Calculated properties

Formula; Symmetry; Case; Theory; Remark; Result; experiment
MoSSe; -; atomically thin sheet; DFT-PBEsol; doubtful; ionization potential 6.05 eV; -
ScTaB4; Pmmm, orthorhombic; -; DFT-PBE; -; density of states within about 0.2 eV of the Fermi level 0.115 states/eV per atom; -
MgGeO2; C2/m, monoclinic; -; rev-vdW-DF2; doubtful: the k-points may have missed a band edge, or a crossing of bands; electron effective mass 0.59 m_e; -
zinc-blende BeO; -; -; PET-MAD-S 1.6 (machine-learned potential); -; volume 6.8 Å³/atom; BeO (P63mc): volume = 6.90 Å³/atom (diffraction)
ErZrC4; Pmmm, orthorhombic; -; DFT-PBEsol; -; formation energy 0.10 eV/atom; -
ZrS; P4/nmm; -2.25% biaxial strain in the (001) plane; DFT-PBEsol; -; calculated band gap 0.00 eV; unstrained ZrS (NaCl type, Fm-3m): band gap = 0 eV (a metal, no gap)
K2Mn2PAs; P4mm, tetragonal; -; MACE-MPA-0 (machine-learned potential); "doubtful: it relaxed to a cell whose proportions differ from the given one's by over 8%; without LO-TO splitting"; highest zone-center phonon 333 cm-1; -
Li4SiGeO6; Cm; +1.2% uniaxial strain along [001]; PBE+D3(BJ); -; calculated band gap 4.29 eV; -
InGaN2; Cm, monoclinic; -; DFT-PBEsol; -; hole mass (harmonic mean over directions) 0.176 m_e; -
GeSiO4; Cmmm; +3% uniaxial strain along [100]; MACE-MPA-0 (machine-learned potential); -; volume 9.1 Å³/atom; -
WMoN; P2/m; +4.5% shear strain between [010] and [100]; MACE-MPA-0 (machine-learned potential); -; "energy relative to the unstrained cell 6.562 meV/atom; shear stress 3.941 GPa"; -
Ti2GeSi3; Amm2; -; DFT-PBE; -; density of states within about 0.2 eV of the Fermi level 0.844 states/eV per atom; -
WMoO6; P4cc, tetragonal; -; DFT-PBEsol; -; volume 13.5 Å³/atom; -
AlBNSb; P-6m2, hexagonal; -; PET-OMAD-S+D3(BJ) (machine-learned potential); -; bulk modulus 98 GPa; -
Ruddlesden-Popper Sr2SnO4; I4/mmm, tetragonal; under biaxial strain of +1.2% in the (100) plane; SevenNet-0 (machine-learned potential); without LO-TO splitting; highest zone-center phonon 664 cm-1; -
ScLuO3; P3m1, trigonal; -; B3LYP; -; calculated smallest direct gap 6.242 eV; -